DFT results

We ran DFT-HSE06 on the Cs2MoOCl5(100) surface (space group I4mm) (14.3 Å thick layer) and found that its net spin moment is 0.11 μB/atom.

We ran PET-OMat-S (machine-learned potential) on Na_{Al} in Pt3Al (space group P4/mbm) (1 in every 8 substituted) and found that its substitution energy E_sub is 2.67 eV.

When the CoPt3Ni2(100) surface (space group C2/m) (12.9 Å thick layer) is calculated with r2SCAN+rVV10, the calculated band gap is 0.00 eV.

We ran DFT-HSE06 on YAu2Si2 (space group I4/mmm) and found that its electronic DOS in a window of about ±0.4 eV centered on the Fermi energy is 0.207 states/eV per atom.

We ran MACE-MPA-0 (machine-learned potential) on H_{O} (next to 2 Ga and 1 Ta) in wolframite-type gallium orthotantalate (space group P2/c) (1 in every 16 substituted) and found that its substitution energy E_sub is 4.15 eV.

When a (0001) slab of americium trichloride (AmCl3) (space group P63/m) (8.2 Å thick layer) is calculated with PBEsol+SOC (remark: doubtful), the electronic DOS in a window of about ±0.2 eV centered on the Fermi energy is 1.289 states/eV per atom.

We ran DFT-PBEsol on V_{Y}^{×} in SrCa2YPt (space group P4/mmm) (vs. pure elements, 30 atoms/cell) and found that its defect formation energy is 1.53 eV.

We ran BLYP on the ordered Cd0.8Hg0.2S0.6Te0.4(010) surface (space group Cm) (4.3 Å thick layer) (remark: doubtful: it includes the strain energy of another functional's geometry) and found that its surface energy σ is 0.17 J/m2.

When Zn_{Nb} in Cu3Nb2O8 (space group P-1) (1 in every 4 substituted) is calculated with DFT-r2SCAN (remark: not the ground state; doubtful: two programs disagree under PBEsol), the total spin moment m_s of the cell is 2.998 Bohr magnetons.

When Nb_{V} (14-fold site) in V8W (space group I4/mmm) (1 in every 24 substituted) is calculated with BEEF-vdW, the electronic DOS in a window of about ±0.4 eV centered on the Fermi energy is 1.486 states/eV per atom.

We ran HSE03 on the α-tellurium(IV) oxide(100) surface (space group P41212) (9.7 Å thick layer) and found that its calculated E_g^dir is 3.810 eV. When bulk TeO2 (alpha-TeO2 (paratellurite), P41212) is measured, the smallest direct gap is 3.79 eV (powder, diffuse reflectance spectroscopy).

We ran PET-MAD-S 1.6 (machine-learned potential) on BaPdP (space group P-6m2) and found that its atomic volume is 24.2 Å³/atom.

We ran DFT-HSE06 on V_{Pb}^{×} (site 2 of 3) in Mg2Pb3S3Se2 (space group Cm) (vs. pure elements, 30 atoms/cell) (remark: doubtful: it includes the strain energy of another functional's geometry) and found that its defect formation energy is 2.49 eV.

When In_{Zn} in zinc metasilicate (ZnSiO3) (space group R3m) (1 in every 7 substituted) is calculated with DFT-r2SCAN, the lattice parameter a is 3.157 Å, the length of lattice vector c is 16.77 Å, the ⟨d_NN⟩ (dopant site, 6-fold coordination) is 2.173 Å and the volumetric strain based on volume per atom is 2.766 %.

We ran DFT-HSE06 on the (010) surface of TaAu5 (space group Amm2) (5.6 Å film) (remark: doubtful: it includes the strain energy of another functional's geometry) and found that its surface energy σ is 0.99 J/m2.

We ran DFT-HSE06 on the SrAg2GaS4(100) surface (space group I-42m) (16.8 Å thick layer) (remark: doubtful: it includes the strain energy of another functional's geometry) and found that its surface energy σ is 0.37 J/m2.